Calculated properties

At the r2SCAN+SOC level, the Ir-Pt compound Ir7Pt [Fm-3m, No. 225] shows a density of states N(E) averaged over approximately E_F ± 0.4 eV of 1.036 states/eV per atom.
At the rVV10 level, the U-Re-Os-Al compound U4ReOsAl6 [P-3m1, No. 164] shows a volume of 18.7 Å³/atom.
At the PBEsol level, HfTiMoNi [F-43m] shows a density of states N(E) averaged over approximately E_F ± 0.4 eV of 0.632 states/eV per atom.
At the r2SCAN level, AgInSTe(010) surface [Cc, No. 9] (d_slab = 13.0 Å) shows an electron affinity (EA) of 4.39 eV.
At the PBEsol level, Sr2PdAu5Ga2 [P4mm] shows a density of states N(E) averaged over approximately E_F ± 0.4 eV of 0.368 states/eV per atom.
According to HSE12, ordered Sr3Al0.5Ga0.5O [Fm-3m, No. 225] has a calculated E_g of 0.00 eV.
According to r2SCAN, the (110) face of Mg-La-Co compound Mg3La4Co2 [P2/m, No. 10] (d_slab = 6.6 Å) has a mean nearest-neighbor separation of 2.534 Å, a slab thickness d between the centres of the outermost atoms of 5.830 Å and a shortest interatomic distance of 2.156 Å.
According to r2SCAN, a neutral Cd-on-In antisite (site 2 of 2) in CdIn2SnO6 [R3] (30-atom cell) has an average outward displacement of the defect's nearest neighbors of 0.080 Å and a maximum change in position of a host atom of 0.089 Å.
At the PBEsol level, the Sn_Nb defect in potassium niobium oxide [Amm2, No. 38] (1/8 substitution) shows an energy of substitution of 5.69 eV.
At the PBEsol level, titanium diselenide [Pca21, No. 29] shows a volume of 19.7 Å³/atom. When TiSe2 (P-3m1) is measured, the volume is 21.60 Å³/atom (diffraction).
According to PBEsol, a neutral Cu vacancy (site 4 of 5) in AuCu5Sn3Bi3 [P3m1] (36-atom cell) has a density of states N(E) averaged over approximately E_F ± 0.4 eV of 0.396 states/eV per atom.
According to r2SCAN, the Se_Te defect (next to 2 Hg and 2 Mg) in magnesium mercury telluride (MgHg2Te3) [Cm, No. 8] (1/18 substitution) has a cell parameter a of 7.959 Å, a cell parameter along the b axis of 13.78 Å, a c-axis lattice parameter of 7.555 Å, an average bond length at the dopant site (4 nearest neighbors) of 2.676 Å and a relative change in mean atomic volume of -1.182 %.
According to PBEsol+DMFT, RhCoHgGa [F-43m] has a highest long-lived on-site d-electron moment in the paramagnetic (PM) phase of 0.519 μ_B, a largest instantaneous d-electron local moment of 1.489 μ_B and a quasiparticle mass enhancement factor m*/m_b of 1.889.
At the HSE06 level, AuAlSeS [Cm, No. 8] shows a mean nearest-neighbour (NN) distance of sulfur for a coordination number of 4 of 2.391 Å and a mean nearest-neighbour (NN) distance of selenium for a coordination number of 4 of 2.507 Å.
According to PBEsol, Ga substituting for Li in ferroelectric LiNbO3 [R3c] (1 in 8) (remark: doubtful: the moment doesn't fit the electron count, so bands are partly filled on this k-mesh) has a total magnetic moment per cell of 0.678 μ_B and a largest single-site spin moment (m_max) of 0.076 μ_B.
At the PBEsol level, the neutral H_i defect in Hf4NbC2N3 [I4mm, No. 107] (vs. pure elements, 50 atoms/cell) shows a defect formation energy of 1.40 eV.
At the r2SCAN level, Ta3AlC2 MAX phase shows a cell parameter a of 3.086 Å and a c-axis lattice parameter of 19.21 Å. Experiment gives Ta3AlC2 (P63/mmc) a = 3.09, c = 19.16 Å.
According to PET-MAD-S 1.6 (machine-learned potential), In2CuAu3Sn3 [P3m1] has a min. optical phonon freq. at Γ (imag. as negative) of 13.35 cm^-1.
According to HISS, silver copper tin selenide (Ag2CuSnSe4) [I-42m, No. 121] has a density of states N(E) averaged over approximately E_F ± 0.4 eV of 0.423 states/eV per atom.
At the HISS level, the (100) face of lutetium thallium fluoride (Lu2TlF7) [Cmmm, No. 65] (d_slab = 13.7 Å) shows a calculated E_g of 6.88 eV.
According to HSE06, the (110) surface of Mn2FeAl3 [P4/mmm] (8.0 Å film) has a density of states N(E) averaged over approximately E_F ± 0.2 eV of 0.264 states/eV per atom, a spin polarisation in the vicinity of the Fermi level of 5.21 % and a largest single-site spin moment (m_max) of 3.863 μ_B.
At the r2SCAN level, the Ba_Mg defect in magnesium selenate [Pnma, No. 62] (1/8 substitution) (remark: doubtful: the cell isn't fully relaxed) shows a calculated maximum bandgap in the neighbourhood of the Fermi energy of 4.217 eV and a calculated E_gap (HOMO-LUMO) of 4.217 eV.
At the r2SCAN level, the (110) face of Ti-W-Ni compound Ti2WNi [P4/mmm, No. 123] (d_slab = 6.6 Å) shows a mean nearest-neighbor separation of 2.588 Å, a slab thickness d between the centres of the outermost atoms of 4.369 Å and a shortest interatomic distance of 2.493 Å.
According to PBEsol, RuTlTeO6(11-20) surface [P312, No. 149] (d_slab = 10.5 Å) has a mean nearest-neighbor separation of 1.920 Å, a slab thickness d between the centres of the outermost atoms of 10.34 Å and a shortest interatomic distance of 1.683 Å.
According to HISS, Zn substituting for Ta in Ba2BiTaO6 [R-3] (1 in 4) has a calculated maximum bandgap in the neighbourhood of the Fermi energy of 2.704 eV and a calculated E_gap (HOMO-LUMO) of 0.000 eV. Measurements on Ba2BiTaO6 (R-3) find a band gap of 3.2 eV (film, 40 nm, optical absorption).
According to N12, the Pt_Ru defect in filled skutterudite LaRu4As12 (1/8 substitution) (remark: doubtful: it includes the strain energy of another functional's geometry) has an energy of substitution of -0.79 eV.
At the LDA level, yttrium scandium indium nitride (YScInN3) [Imm2, No. 44] shows a calculated maximum bandgap in the neighbourhood of the Fermi energy of 1.056 eV and a calculated E_gap (HOMO-LUMO) of 1.056 eV.
At the LDA level, the Sn_Si defect (site 2 of 3) in cobalt silicide (CoSi4) [P3121, No. 152] (1/24 substitution) (remark: doubtful: it includes the strain energy of another functional's geometry) shows an energy of substitution of 0.82 eV.
According to r2SCAN+D3(BJ)-ATM, S substituting for O in Zr6NO [R32] (1 in 4) (remark: doubtful: a label or description may not fit the structure that was computed) has an energy of substitution of 2.63 eV.
At the PBEsol level, Cd6SSe4Te(100) surface [C2, No. 5] (d_slab = 12.9 Å) shows a surface energy σ of 0.33 J/m².
At the MS-B86bl level, ordered Cs0.5Rb0.5Ag3Se2 [Cm, No. 8] (remark: doubtful: it includes the strain energy of another functional's geometry) shows a mixing energy relative to CsAg3Se2 and RbAg3Se2 in the C2/m structure of 1.504 meV/atom.
At the r2SCAN+D4 level, the S_Br defect in francium lutetium silver bromide (Fr2LuAgBr6) [I4/mmm, No. 139] (1/18 substitution) shows an energy of substitution of 2.62 eV.